First-principles data

Crystal; Symmetry; Theory; Volume per atom [Å3/atom]; experiment
Ba2CuHg; R3m; r2SCAN meta-GGA; 40.7; -
MgNa2S4Si; Pc; r2SCAN meta-GGA; 23.7; -
KMoNO2; P4mm; r2SCAN meta-GGA; 14.7; -
Ba5Ga5Pb; P-6m2; r2SCAN meta-GGA; 31.4; -
MoRu2B2; Cmmm; r2SCAN meta-GGA; 10.9; -
ScCo3B2; P6/mmm; r2SCAN meta-GGA; 10.1; volume 10.23 Å³/atom (diffraction)
BaHgO3; Pm-3m; r2SCAN meta-GGA; 15.1; -
strontium bromide (SrBr2); Pmn2_1; r2SCAN meta-GGA; 34.7; SrBr2 (P4/n): volume 32.22 Å³/atom (diffraction)